{"formula": "Al1 Fe2", "sg": "I4/mmm", "xc": "SevenNet-l3i5 (machine-learned potential)", "volume per atom [Å³/atom]": 12}
{"formula": "Al2 B7 C1 Mo2", "sg": "Fmm2", "case": "near pair", "xc": "r2SCAN", "shortest C–C distance [angstrom]": 1.619}
{"formula": "Ba2 F2 Fe2 O1 Se2(100) surface", "sg": "I4/mmm", "case": "thickness t = 4.1 Å", "xc": "PBEsol", "valence band maximum below the vacuum level [eV]": 4.2}
{"formula": "Cd1 In1 Li1 Se3(010) surface", "sg": "Cm", "case": "thickness t = 10.5 Å", "xc": "MACE-MPA-0 (machine-learned potential)", "γ_surf [J/m2]": 0.3}
{"formula": "InAlSb2", "sg": "R3m", "case": "Ge substituting for Al (site 2 of 2), 1 in 8", "xc": "LDA", "theoretical energy separation between the highest filled and lowest empty states [eV]": 0.000}
{"formula": "beta-Ag2HgI4", "case": "neutral vacant Ag site (site 1 of 2), 35-atom cell, μ_i = μ_i(pure element)", "xc": "r2SCAN", "E_f [eV]": 1.0}
{"formula": "In1 Mg1 Ni1 Rh1", "sg": "F-43m", "xc": "r2SCAN", "mean density of states in a window of roughly ±0.4 eV centred on E_F [states/eV per atom]": 0.417}
{"formula": "NiCu3", "sg": "P-6m2", "case": "(11-20) surface, 7.5 Å film", "xc": "EAM (force field)", "γ_surf [J/m2]": 2.4}
{"formula": "Mn1 Ru7 Si4", "sg": "Cm", "case": "near pair", "xc": "PET-OMat-S (machine-learned potential)", "E_int of the pair (< 0 for attraction) [eV]": -0.144}
{"formula": "Al7 Ti1", "sg": "Fm-3m", "case": "neutral vacant Al site (next to 10 Al and 2 Ti), 32-atom supercell", "xc": "r2SCAN", "mean density of states in a window of roughly ±0.4 eV centred on E_F [states/eV per atom]": 0.544}
{"formula": "La2Cu2Ga", "sg": "P4/mbm", "xc": "HSE06", "mean density of states in a window of roughly ±0.4 eV centred on E_F [states/eV per atom]": 0.587}
{"formula": "Mo1 P2", "sg": "Cmc2_1", "case": "Ag incorporated on the Mo sublattice, doped with 25% silver", "xc": "TPSS", "mean density of states in a window of roughly ±0.4 eV centred on E_F [states/eV per atom]": 0.325}
{"formula": "MgCu4P2", "sg": "P42/mnm", "case": "(001) surface, 9.3 Å film", "xc": "vdW-DF-C09", "remark": "doubtful: it includes the strain energy of another functional's geometry", "γ_surf [J/m2]": 1.4}
{"formula": "Ba1 O4 U1", "sg": "Pbcm", "case": "neutral vacant O site (site 2 of 3), 24-atom supercell", "xc": "PBEsol", "net spin magnetisation per cell [μ_B]": 2}
{"formula": "Al3 La9 N2", "sg": "P-3m1", "case": "Ga incorporated on the Al sublattice (site 2 of 2), 1 of 6 replaced", "xc": "HSE06", "mean density of states in a window of roughly ±0.4 eV centred on E_F [states/eV per atom]": 0.603}
{"formula": "Nb3Pd2", "sg": "I4/mmm", "xc": "HISS", "theoretical VBM–CBM gap [eV]": 0.0}
{"formula": "Bi1 Fe1 O3", "sg": "R-3", "case": "Zn incorporated on the Bi sublattice, 1 of 8 replaced", "xc": "PBEsol", "net spin magnetisation per cell [μ_B]": 1, "largest local spin magnetic moment μ_spin [μ_B]": 3.677}
{"formula": "Mo3 Ni1", "sg": "Pm-3n", "xc": "optPBE-vdW", "mean density of states in a window of roughly ±0.4 eV centred on E_F [states/eV per atom]": 1.087}
{"formula": "Cu1 P2 Zr1", "sg": "P4/nmm", "case": "Co incorporated on the Cu sublattice, 1 of 8 replaced", "xc": "PBEsol+DMFT", "largest persistent d-electron local moment in the paramagnet [μ_B]": 0.112, "maximum equal-time d-shell moment [μ_B]": 1.331}
{"formula": "Al4 O7 Sr1", "sg": "C2/c", "xc": "HSE06", "length of lattice vector a [angstrom]": 13.08, "cell length b [angstrom]": 9.032, "length of lattice vector c [angstrom]": 5.547, "expt.": "a = 13.039, b = 9.011, c = 5.536 Å (crystal structure refinement, on the paper's own axes)"}
{"formula": "Al1 As2 Ga2 P1", "sg": "C2", "case": "Pb incorporated on the Al sublattice, 1 of 6 replaced", "xc": "r2SCAN", "theoretical largest energy gap near the Fermi level [eV]": 0.827, "theoretical energy separation between the highest filled and lowest empty states [eV]": 0.000}
{"formula": "Cs2 Mg1 Sn1 Te4(100) surface", "sg": "I-42m", "case": "thickness t = 13.6 Å", "xc": "PBEsol", "γ_surf [J/m2]": 0.2}
{"formula": "In2 La1 Pd9", "sg": "P4/mmm", "case": "Mg incorporated on the In sublattice, 1 of 4 replaced", "xc": "r2SCAN+D3(BJ)+SOC", "remark": "doubtful: it includes the strain energy of another functional's geometry", "energy of substitution [eV]": 0.1}
{"formula": "La4 Mg1 Ru1", "sg": "F-43m", "case": "Mn incorporated on the Ru sublattice, 1 of 4 replaced", "xc": "BEEF-vdW", "remark": "doubtful: the moment doesn't fit the electron count, so bands are partly filled on this k-mesh", "net spin magnetisation per cell [μ_B]": 1.551, "largest local spin magnetic moment μ_spin [μ_B]": 3.078}
{"formula": "Li2Ba2ZrS5", "sg": "C2/m", "case": "Pt substituting for Li, 1 in 6", "xc": "LDA", "remark": "doubtful: it includes the strain energy of another functional's geometry", "energy of substitution [eV]": 2.8}
{"formula": "C2 Nb2 Ti1", "sg": "C2/c", "xc": "r2SCAN", "mean density of states in a window of roughly ±0.4 eV centred on E_F [states/eV per atom]": 0.500}
{"formula": "RbSb2Se4", "sg": "P-1", "xc": "B1WC", "theoretical largest energy gap near the Fermi level [eV]": 1.829, "theoretical energy separation between the highest filled and lowest empty states [eV]": 1.829}
{"formula": "CdZnSeTe", "sg": "I212121", "case": "Sb substituting for Zn, 1 in 8", "xc": "PBEsol", "theoretical largest energy gap near the Fermi level [eV]": 0.506, "theoretical energy separation between the highest filled and lowest empty states [eV]": 0.000}
{"formula": "Ga1 H1 Rb1 Sb1(11-20) surface", "sg": "P3m1", "case": "thickness t = 4.4 Å", "xc": "HSE06", "theoretical VBM–CBM gap [eV]": 1.8}
{"formula": "Al5 As6 In1", "sg": "Pm", "xc": "PET-MAD-S 1.6 (machine-learned potential)", "incompressibility [GPa]": 65}
{"formula": "MnFe2Ga", "sg": "Immm", "case": "(010) surface, 4.0 Å film", "xc": "HSE06", "mean density of states in a window of roughly ±0.2 eV centred on E_F [states/eV per atom]": 0.387, "spin polarization P close to the Fermi level [%]": -4.02, "largest local spin magnetic moment μ_spin [μ_B]": 4.062}
{"formula": "As4 Ga4 In1 Sb1", "sg": "Cm", "xc": "r2SCAN+SOC", "theoretical VBM–CBM gap [eV]": 0.3}